DFT-PBEsol predicts that AgCu2SbO4 (space group I-42m) (remark: doubtful) has a formation enthalpy of -0.57 eV per atom.
DFT (LDA) predicts that Sc2Te3 (space group R-3c) has a cell volume per atom of 28.1 A^3/atom. As measured, Sc2Te3 (Fddd) has a volume of 29.41 Å³/atom (298 K, diffraction).
DFT-r2SCAN gives Mg4SeTe3 (space group R3m) (lattice fixed to that of Mg4STe3) a total (electronic + ionic) dielectric constant of 7.1.
DFT-PBEsol gives CaLaNiCu (space group Amm2) (-4.5% [001] uniaxial strain) (remark: without LO-TO splitting) a top zone-centre optical mode of 189 cm^-1.
r²SCAN+rVV10 gives InGa2AlSb4 (space group P-42m) (under biaxial strain of +1% in the (001) plane) an energy relative to the unstrained structure of 1.443 meV/atom and an average in-plane stress (σ_xx + σ_yy)/2 (tensile > 0) of 0.756 GPa.
r²SCAN+SOC gives famatinite Cu3SbS4 (space group I-42m) (+2.4% biaxial strain in the (100) plane) a cell volume per atom of 19.7 A^3/atom. Experimentally, unstrained Cu3SbS4 (I-42m) has a volume of 19.49 Å³/atom (diffraction).
DFT (LDA) predicts that Ti4Zn (space group I4/mmm) (-2.4% biaxial strain in the (100) plane) has an electronic density of states near the Fermi level (within about 0.2 eV) of 1.298 states/eV per atom.
r²SCAN+SOC gives HfTiC2 (space group Pmmn) an electronic density of states near the Fermi level (within about 0.2 eV) of 0.129 states/eV per atom.
DFT-r2SCAN predicts that BaSr3Mg2Sb2As2 (space group Cm) has a cell volume per atom of 32.7 A^3/atom.
rMS-RPBEl predicts that Mn2AlSi2 (space group P-3m1) (remark: not the ground state) has a formation enthalpy of -0.14 eV per atom.
AM05+U+SOC predicts that SrNi3 (space group R-3m) has an electronic density of states near the Fermi level (within about 0.2 eV) of 0.993 states/eV per atom.
DFT-r2SCAN predicts that NbTaW2Mo4 (space group P4/mmm) has a formation enthalpy of -0.13 eV per atom.
DFT-r2SCAN predicts that Cu2B2STeSe2 (space group C2) has a formation enthalpy of -0.15 eV per atom.
DFT-r2SCAN predicts that LiYS2 (space group I-42d) has a total (electronic + ionic) dielectric constant of 7.0.
PET-MAD-S 1.6 (machine-learned potential) gives AgGaSn2 (space group P4/mmm) a wavenumber of the lowest-lying optical phonon at the Brillouin zone centre (negative if imaginary) of 30.93 cm^-1.
DFT-r2SCAN predicts that HfSeH2 (space group Pmn21) (remark: without LO-TO splitting) has a top zone-centre optical mode of 1434 cm^-1.
DFT-r2SCAN predicts that Zn2TiGeO6 (space group R3) has an ε_∞ (isotropic average) of 5.070, a long-wavelength refractive index n_∞ averaged over polarisation directions of 2.252 and a birefringence Δn (n_e − n_o) of -0.048.
MACE-MPA-0 (machine-learned potential) predicts that BaLa2SnO6 (space group R3) (lattice fixed to that of SrLa2SnO6) (remark: without LO-TO splitting) has a top zone-centre optical mode of 578 cm^-1.
HISS predicts that CuPd2In (space group Fm-3m) (lattice fixed to that of HfPd2In) has a wavenumber of the lowest-lying optical phonon at the Brillouin zone centre (negative if imaginary) of 76.98 cm^-1.
DFT-r2SCAN predicts that NaSc2BiO6 (space group R3) has a cell volume per atom of 12.7 A^3/atom.
HSE06+D3 gives AuC2N3 (space group Cmcm) (under biaxial strain of +2.4% in the (001) plane) a unit-cell parameter a of 3.636 angstrom, a lattice constant b of 6.324 angstrom, a lattice parameter c of 16.56 angstrom, a density ρ of 4.588 g/cc, an average nearest-neighbor distance of 1.312 angstrom and a d_min(Au–first shell) of 1.952 angstrom.
SCAN+rVV10 predicts that Mg4ZnS5 (space group I-4m2) (on the lattice of Mg4ZnSe5) has a calculated smallest direct gap of 2.959 eV.
DFT-PBEsol gives InGa4As2Sb3 (space group R3m) (-1.5% uniaxial strain along [0001]) a cell volume per atom of 27.0 A^3/atom.
DFT-HSE06 predicts that Nb2AuC (space group R-3m) (under biaxial strain of +0.5% in the (10-10) plane) has a wavenumber of the lowest-lying optical phonon at the Brillouin zone centre (negative if imaginary) of 73.33 cm^-1.